Computed values

## CsHf2P2 (I4/mmm)
DFT-PBEsol results
mean density of states in a window of roughly ±0.2 eV centred on EF: 0.485 states/eV per atom

## SbNbTe4 (P-6m2)
rVV10 results
E_form: -0.09 eV per atom

## Al3CoNi2 (C2/m)
DFT-PBE results
mean density of states in a window of roughly ±0.4 eV centred on EF: 0.614 states/eV per atom
energy per atom referenced to the P21/m atomic arrangement: 8.854 meV atom⁻¹

## boron nitride (P-6m2), under 0.5 GPa
GFN1-xTB (tight binding) results
theoretical minimum vertical band gap: 3.939 eV
expt.: BN (hexagonal (h-BN), P63/mmc): smallest direct gap 6.4 eV (film, 300 K, photocurrent spectroscopy)

## zinc-blende GaBi (F-43m), -2% biaxial strain in the (110) plane
PET-MAD-S 1.6 (machine-learned potential) results
E_strain: 7.316 meV atom⁻¹
average of the two in-plane principal stresses (tension taken as positive): -1.921 GPa

## ditantalum pentoxide (C2/m)
DFT-PBE results
theoretical minimum vertical band gap: 3.370 eV
expt.: Ta2O5 (Amm2): band gap 4.0 eV (powder, diffuse reflectance)

## carbon dioxide (P6222)
DFT-PBE results
V/N: 8.2 Å³ per atom
expt.: CO2 (Pa-3): volume 14.82 Å³/atom (150 K, diffraction)

## ordered In0.5Ga0.5N (P3m1)
DFT-PBE results
theoretical band gap Eg: 0.23 eV
expt.: In0.5Ga0.5N (alloy, wurtzite, P63mc): band gap 1.75 eV (film, 295 K, optical absorption)

## GaB4N5 (R3m), +2% biaxial strain in the (10-10) plane
DFT-r2SCAN results
lattice parameter c: 33.95 Å
density: 4.249 g/cm3
nearest-neighbor distance averaged over all atoms: 1.590 Å
smallest first-neighbour distance of nitrogen: 1.531 Å
d_max from N to its first coordination shell: 1.666 Å
relative change in the (10-10) interplanar spacing: -0.709 %

## Ca3FeN3 (P63/m)
DFT-PBE results
magnetization M: 0.00 μB per atom

## AlCo2CuO4 (C2/m), under 3 GPa
DFT-PBE results
mean density of states in a window of roughly ±0.2 eV centred on EF: 0.328 states/eV per atom

## GeSiO4 (Cmmm), on the lattice of HfSiO4
DFT-PBE results
lowest ω_opt(Γ) (< 0 if imaginary): 58.79 1/cm

## Ag2Au3Pt4Sn3 (P-3m1)
MACE-MPA-0 (machine-learned potential) results
lowest ω_opt(Γ) (< 0 if imaginary): 13.13 1/cm

## CdI2-type anhydrous magnesium chloride, +0.5% biaxial strain parallel to (0001)
r²SCAN+D3(BJ) results
hole effective mass (harmonic mean over directions): 1.315 mₑ
E_strain: 0.315 meV atom⁻¹
average of the two in-plane principal stresses (tension taken as positive): 0.454 GPa

## Al3As2Ga3N4 (Pmm2), +2% strain applied along the [010] axis
DFT-r2SCAN results
V/N: 14.3 Å³ per atom

## TaTiSi4 (Amm2), on the lattice of ZrTiSi4
DFT-PBEsol results
nearest-neighbor distance averaged over all atoms: 2.540 Å
average of the 10 shortest interatomic distances from the Ta site: 2.747 Å

## Co3FeMnNi3 (R-3m)
DFT-r2SCAN results
mean density of states in a window of roughly ±0.2 eV centred on EF: 0.648 states/eV per atom
near-EF spin polarization: -57.02 %
maximum local spin moment: 3.338 μ_B

## F6InLiTl2 (Fm-3m), +1% strain applied along the [001] axis
PBE0@PBE results
theoretical minimum vertical band gap: 6.004 eV

## ordered Ge0.25Si0.75 (R3m), under 3 GPa
PET-OMAD-S (machine-learned potential) results
remark: without LO-TO splitting
ω_max(Γ): 507 1/cm
expt.: Ge0.25Si0.75 (diamond-type random alloy, Fd-3m): highest zone-centre phonon 502 cm⁻¹ (film, 300 K, Raman scattering)

## MoSi6W2 (C222)
PET-OMat-S (machine-learned potential) results
lowest ω_opt(Γ) (< 0 if imaginary): 142.2 1/cm

## AgCl2Li (R-3m), -1.6% strain applied along the [1-100] axis
optB88-vdW results
V/N: 19.5 Å³ per atom

## N6Nb2TaV3 (Pm)
PET-OMat-S (machine-learned potential) results
lowest ω_opt(Γ) (< 0 if imaginary): 167.2 1/cm

## Ru6Ta5Ti (P2/m)
DFT-r2SCAN results
lattice constant a: 5.409 Å
unit-cell edge length b: 4.364 Å
lattice parameter c: 7.951 Å
density: 13.87 g/cm3
nearest-neighbor distance averaged over all atoms: 2.643 Å
lattice parameter β (conventional cell): 95.91 °

## C2FeNiO6 (R-3)
DFT-PBE results
remark: not the ground state
E_form: -1.17 eV per atom